First-principles data

According to r2SCAN+D3(BJ)-ATM, cubic KNbO3 [Pm-3m] (uniaxially strained by -0.5% along [001]) has a cell volume per atom of 12.7 Å3/atom. Experimentally, unstrained KNbO3 (P4mm) has a volume of 12.98 Å³/atom (diffraction).
At the GGA-PBEsol level, tetragonal CoPd3Ni4 [P4/mmm] shows a cell volume per atom of 12.1 Å3/atom.
According to HSE, triclinic C14H18Br2At2N2 [P-1] (at a pressure of 3 GPa) (remark: doubtful: the cell isn't fully relaxed) has a cell volume per atom of 10.9 Å3/atom.
According to PET-OMAD-S (machine-learned potential), CaPd5AlGa [Cmcm] has a cell volume per atom of 15.4 Å3/atom.
At the GGA-PBEsol level, MgGe6 [Cmcm] shows a cell volume per atom of 21.7 Å3/atom.
According to HSE, InAl3As3P [Amm2] has a cell volume per atom of 23.5 Å3/atom.
According to r²SCAN, hexagonal Sc3SnN2 [P6_3/mmc] has a cell volume per atom of 15.0 Å3/atom.
At the GGA-PBEsol level, tetragonal NbRu4Ge3 [I4/mmm] shows a cell volume per atom of 14.0 Å3/atom.
According to GGA-PBEsol, tetragonal CrCo2PdN [P4/mmm] has a cell volume per atom of 10.7 Å3/atom.
According to r²SCAN, antifluorite K2O has a cell volume per atom of 21.5 Å3/atom. When it is measured, the volume is 22.22 Å³/atom (diffraction).
At the optPBE-vdW level, hexagonal Zr6IrSe2 [P-62m] shows a cell volume per atom of 20.4 Å3/atom.
At the r2SCAN+D3(BJ) level, triclinic C4H8N10O8 [P-1] ((001) in-plane biaxial strain of -1.5%) shows a cell volume per atom of 9.3 Å3/atom. Experimentally, unstrained C4H8N10O8 (P-1) has a volume of 9.79 Å³/atom (296 K, diffraction).